DFT results

Formula	Space group	Theory	Remark	Average volume per atom [Å3/atom]	experimental value
ZnAg3	P63/mmc	PET-OMAD-S (machine-learned potential)	-	15.9	-
t-ZrO₂	-	SevenNet-l3i5+D3(BJ) (machine-learned potential)	-	11.5	volume = 11.16 Å³/atom (diffraction)
ScNbSi₂	Pmn2₁, orthorhombic	PET-OMat-S+D3(BJ) (machine-learned potential)	-	16.0	-
Hf₂NbZr₃Zn₆	Cmm2, orthorhombic	SevenNet-0 (machine-learned potential)	-	18.5	-
TiGeO₄	Imm2, orthorhombic	rigid-ion Morse (force field)	-	15.7	-
La₆TiVO₁₂	P6̄2m, hexagonal	DFT-PBEsol	-	19.8	-
Nb2ZrTiO8	I-42m	DFT-PBE	-	10.9	-
Si₂C	Imm2, orthorhombic	PET-MAD-S 1.6 (machine-learned potential)	-	12.8	-
EuCo₂As₂	I4/mmm, tetragonal	SevenNet-0 (machine-learned potential)	-	17.3	-
TiTaNbC₃	Imm2, orthorhombic	DFT-PBEsol	-	10.6	-
monoclinic NaOH	-	DFT-PBEsol	-	10.4	volume = 10.98 Å³/atom (diffraction)
InSe	Pnnm, orthorhombic	PET-OMat-S (machine-learned potential)	doubtful: it relaxed to a cell whose proportions differ from the given one's by over 8%	29.0	-
CoNiAl2	Pmma	MEAM (force field)	-	11.9	-
TaSiC2	R3m	DFT-PBE	-	12.4	-
Mo2SSe3	Cm	PBE+D3(BJ)	-	19.1	-
In₂GaAlAsN₃	Pm, monoclinic	MACE-MPA-0 (machine-learned potential)	-	15.9	-
VAlBi	P3₁12, trigonal	DFT-PBE	-	18.8	-
BaSrZrTiO₆	F4̄3m, cubic	DFT-PBE	-	13.7	-
Sc2TaNbO8	P2	SevenNet-0 (machine-learned potential)	-	12.0	-
LaAg₂Mg	Fm3̄m, cubic	DFT-PBE	-	24.1	-
Ag2PdO2	Immm	DFT-PBE	-	14.3	volume = 13.56 Å³/atom (diffraction)
Na₂CuF₄	P2₁/c, monoclinic	SevenNet-0 (machine-learned potential)	-	12.8	volume = 12.26 Å³/atom (diffraction)
GeSi₂N₄	P2₁/m, monoclinic	PET-OMat-S (machine-learned potential)	-	11.3	-
CdMg2ZnO4	Amm2	MACE-MPA-0 (machine-learned potential)	-	14.0	-